Simulation summary

Ag2GeIn2Se6 (space group Cc) was studied in HSE, where its calculated widest gap in the density of states around EF equals 1.449 eV and its calculated E_gap (HOMO-LUMO) equals 1.449 eV. In the lab, it shows a band gap of 1.55 eV (300 K, optical absorption edge). A neutral Sc vacancy in YSc2In3N6 (space group P4/mmm) (48-atom cell) was studied in r2SCAN+rVV10 (remark: doubtful: the moment doesn't fit the electron count, so bands are partly filled on this k-mesh), where its calculated widest gap in the density of states around EF equals 0.768 eV and its calculated E_gap (HOMO-LUMO) equals 0.000 eV. Substitutional Te on the S site in beta-CCuNS (space group R3m) (1/8 substitution) was studied in r2SCAN0, where its calculated widest gap in the density of states around EF equals 4.059 eV and its calculated E_gap (HOMO-LUMO) equals 4.059 eV. In the lab, CCuNS (β, R3m) shows an optical gap of 3.6 eV (p-type, absorption edge at 345 nm, diffuse reflectance). Within HISS, a neutral Mg vacancy in MgY2HfO6 (space group P21/c) (40-atom cell) is found to have a calculated widest gap in the density of states around EF of 5.744 eV, a calculated E_gap (HOMO-LUMO) of 0.410 eV, a total magnetization of the cell of 2 Bohr magnetons and a highest spin moment of any atom of 0.440 Bohr magnetons. F4OV2 (space group P-1) was studied in HSE12, where its calculated widest gap in the density of states around EF equals 3.525 eV, its calculated E_gap (HOMO-LUMO) equals 3.525 eV and its highest spin moment of any atom equals 1.594 Bohr magnetons. Substitutional Cd on the Ag site in potassium silver carbide (KAgC2) (space group P4/mmm) (1/8 substitution) was studied in rev-vdW-DF2, where its calculated widest gap in the density of states around EF equals 2.073 eV and its calculated E_gap (HOMO-LUMO) equals 0.000 eV. Within r²SCAN, substitutional Sb on the Hg site (site 1 of 3) in magnesium cadmium mercury sulfide (MgCd3Hg3S7) (space group P1) (1/6 substitution) is found to have a calculated widest gap in the density of states around EF of 0.976 eV and a calculated E_gap (HOMO-LUMO) of 0.000 eV. A neutral Ge vacancy defect (site 1 of 2) in Ge2LuO8Ta (space group I-4) (simulation box of 24 atoms) was studied in r²SCAN (remark: doubtful), where its calculated widest gap in the density of states around EF equals 2.503 eV. Within HSE06+D3(BJ), Mo4S5Se3 (space group P3m1) is found to have a calculated widest gap in the density of states around EF of 0.372 eV and a calculated E_gap (HOMO-LUMO) of 0.372 eV. Within HSE, GaInN5OSc4 (space group Cm) (two solute atoms far from each other) (remark: doubtful: the k-mesh, or the interpolation on it, may be too coarse) is found to have a calculated widest gap in the density of states around EF of 1.760 eV. Within GGA-PBEsol, substitutional Fe on the Mg site in double perovskite GeLa2MgO6 (1/4 substitution) (remark: doubtful) is found to have a calculated widest gap in the density of states around EF of 1.164 eV. Within GGA-PBEsol, substitutional Se on the P site (site 2 of 2) in Ga2NP (space group P1) (1/8 substitution) (remark: doubtful: it relaxed to a cell whose proportions differ from the given one's by over 8%) is found to have a calculated widest gap in the density of states around EF of 0.242 eV and a calculated E_gap (HOMO-LUMO) of 0.000 eV. Substitutional Fe on the Ag site in AgCNO (space group Cmcm) (1/8 substitution) was studied in vdW-DF2 (remark: doubtful: the cell isn't fully relaxed), where its calculated widest gap in the density of states around EF equals 0.633 eV and its calculated E_gap (HOMO-LUMO) equals 0.633 eV. In the lab, undoped AgCNO (Cmcm) shows an optical gap of 4.0 eV (optical). Within HSE03, Ge substituting for As in Ca3AsClBr2 (space group P4/mmm) (1 in 4) (remark: doubtful) is found to have a calculated widest gap in the density of states around EF of 1.561 eV and a calculated E_gap (HOMO-LUMO) of 0.000 eV. Substitutional Pt on the Na site in rubidium sodium sulfide (RbNaS) (space group P4/nmm) (1/8 substitution) was studied in DD-RSH-CAM (remark: doubtful), where its calculated widest gap in the density of states around EF equals 2.927 eV. Within r²SCAN, Te substituting for I in Ba2MgS2I2 (space group I4/mmm) (1 in 18) is found to have a calculated widest gap in the density of states around EF of 2.821 eV and a calculated E_gap (HOMO-LUMO) of 0.000 eV. BaO8S2Sr (space group P-3m1) was studied in RS-DDH, where its calculated widest gap in the density of states around EF equals 9.038 eV and its calculated E_gap (HOMO-LUMO) equals 9.038 eV. Within HSE, a neutral Se vacancy defect (site 1 of 2) in Ga2SSe2 (space group Cc) (simulation box of 30 atoms) is found to have a calculated widest gap in the density of states around EF of 2.342 eV and a calculated E_gap (HOMO-LUMO) of 2.342 eV. Within r2SCAN0, a neutral Cd vacancy defect (next to 2 S and 2 Se) in Cd2Pb2SSe3 (space group P1) (simulation box of 32 atoms) is found to have a calculated widest gap in the density of states around EF of 1.944 eV and a calculated E_gap (HOMO-LUMO) of 1.944 eV. Substitutional Se on the O site (site 2 of 4) in CaO8Te3 (space group C2/c) (1/16 substitution) was studied in sX-LDA, where its calculated widest gap in the density of states around EF equals 2.344 eV and its calculated E_gap (HOMO-LUMO) equals 2.344 eV. Substitutional P on the N site (site 2 of 2) in CdN2Si (space group Pna21) (1/16 substitution) was studied in vdW-DF2, where its calculated widest gap in the density of states around EF equals 1.198 eV and its calculated E_gap (HOMO-LUMO) equals 1.198 eV. Substitutional Te on the Si site (6-fold site) in BaO9Si4 (space group P-6c2) (1/8 substitution) was studied in r2SCAN+rVV10, where its calculated widest gap in the density of states around EF equals 3.983 eV and its calculated E_gap (HOMO-LUMO) equals 3.983 eV. Substitutional N on the O site in Cl2H2MnO (space group Pnma) (1/8 substitution) was studied in r²SCAN, where its calculated widest gap in the density of states around EF equals 1.258 eV and its calculated E_gap (HOMO-LUMO) equals 1.258 eV. rubidium lithium silver bromide (RbLiAg2Br4) (space group I222) was studied in HSE, where its calculated widest gap in the density of states around EF equals 2.743 eV and its calculated E_gap (HOMO-LUMO) equals 2.743 eV.